Simulation summary

As measured, NiTi (P21/m) has a volume of 13.70 Å³/atom (diffraction). Calculations on NiTi martensite with AM05 yield a V/N of 13.3 Å³ per atom. With r²SCAN+SOC, we obtain for AlGa3Sb3As [Pm] a V/N of 27.4 Å³ per atom.